{"compound": "KInSe2", "space_group": "I-42d", "method": "PBE0", "calculated electronic band gap [eV]": 2.78, "experimental value": "KInSe2 (C2/c): band gap 2.71 eV (film, UV/visible spectroscopy)"}
{"compound": "(100)-oriented BiKMg surface", "space_group": "P4/nmm", "system": "4.9 Å thick", "method": "r2SCAN meta-GGA", "electron affinity [eV]": 2.01}
{"compound": "B6Co23", "space_group": "Fm-3m", "method": "DFT (PBE)", "remark": "doubtful: it includes the strain energy of another functional's geometry", "E_f [eV atom⁻¹]": -0.14}
{"compound": "ordered W0.375Mo0.625N", "space_group": "P-6m2", "system": "S_{N} (site 4 of 4), S doping level: 12.5%", "method": "LAK", "DOS near E_F (about ±0.4 eV) [states/eV per atom]": 0.455}
{"compound": "CGeSi2", "space_group": "Cm", "method": "r2SCAN meta-GGA", "DOS near E_F (about ±0.4 eV) [states/eV per atom]": 0.156}
{"compound": "CdO", "space_group": "Fm-3m", "system": "(001) surface, 14.1 Å film", "method": "optB86b-vdW", "remark": "doubtful: it includes the strain energy of another functional's geometry", "surface energy σ [J/m2]": 0.82, "experimental value": "CdO (Fm-3m): mean surface energy 0.5 J/m² (rough surface enthalpy from heat of dissolution of powder, heat of solution calorimetry)"}
{"compound": "cubic CNb", "system": "B_{C}, site fraction 1/16", "method": "DFT (PBE)", "DOS near E_F (about ±0.4 eV) [states/eV per atom]": 0.368}
{"compound": "Mg3Zn2O5", "space_group": "R-3m", "system": "Al substituting for Zn, 1 in 8", "method": "DFT (PBEsol)", "lattice constant a [Å]": 3.004, "c-axis length [Å]": 36.72, "average of the 6 shortest interatomic distances from the doping site [Å]": 1.975, "ΔV_atom/V_atom [%]": 0.622}